First-principles data

compound, symmetry, system, theory, remark, result, experimental value
RuSi, "Pnma, No. 62", at the lattice parameters of PtSi, GGA-PBEsol, -, lowest optical phonon at the zone centre (negative if imaginary) 109.8 cm⁻¹, -
InSb-IV, "Cmcm, No. 63", uniaxial strain ε = -1.2% along [100], GGA-PBEsol, -, lattice constant a 5.948 Å; lattice constant b 6.246 Å; lattice constant c 17.29 Å; density 7.338 g/cm³; mean distance to the nearest neighbour 2.968 Å; shortest distance from In to its first shell of neighbours 2.974 Å, "unstrained InSb (zincblende, F-43m): density = 5.8 g/cm³ (300 K)"
Hf3ZrCN3, "Amm2, No. 38", -, GGA-PBEsol, -, resistivity at 300 K 12.5 μΩ cm, -
CuInSn, P42/mmc, -, PET-OMat-S (machine-learned potential), -, lowest optical phonon at the zone centre (negative if imaginary) 48.45 cm⁻¹, -
Ba4PI4Br, "C2/m, No. 12", under biaxial strain of +0.8% in the (100) plane, r²SCAN, -, volume 47.2 Å³ per atom, -
Sr2SeTe, "R-3m, No. 166", -, GGA-PBEsol, -, energy of formation -1.90 eV per atom, -
WRe2V3P6, "P-31m, No. 162", -, SevenNet-l3i5 (machine-learned potential), -, bulk modulus 212 GPa, -
Cu3SbSe4, "P-43m, No. 215", -, PET-OMat-S (machine-learned potential), "metallic, and in good metals electrons carry most of the heat; the lattice part leaves out scattering by electrons, so may be too high", mean lattice thermal conductivity at 300 K 3.661 W/(m K); mean lattice thermal conductivity at 300 K with a single isotope of each element 3.686 W/(m K), "Cu3SbSe4 (I-42m): thermal conductivity = 2.91 W/(m K) (polycrystal, 300 K)"
MoSrBa2O6, "Fm-3m, No. 225", -, PET-MAD-S 1.6+D3(BJ) (machine-learned potential), without LO-TO splitting, top optical phonon 949 cm⁻¹, -
Mo3NbC2N2, "P-3m1, No. 164", -, GGA-PBEsol, -, energy of formation -0.47 eV per atom, -
AlScN2, "P3m1, No. 156", pressurized to 2.5 GPa, r²SCAN, -, volume 12.2 Å³ per atom, -
ZrGe2O6, "P-31m, No. 162", "[11-20], [0001] shear strain component = +6.75%", GGA-PBEsol, -, computed band gap 3.28 eV, -
Sn3Pb3S4Se2, "P3m1, No. 156", -, LDA, without LO-TO splitting, top optical phonon 234 cm⁻¹, -
KRhTe2, P-3m1, -, GGA-PBEsol, -, energy of formation -0.62 eV per atom, -
BeMg2S3, "Cc, No. 9", -, GGA-PBEsol, -, lowest optical phonon at the zone centre (negative if imaginary) 92.06 cm⁻¹; mean electronic relative permittivity 4.599; long-wavelength refractive index (mean over directions) 2.145, -
ZnCuAs, "P63mc, No. 186", under biaxial strain of +0.8% in the (11-20) plane, HSE, without LO-TO splitting, top optical phonon 227 cm⁻¹, -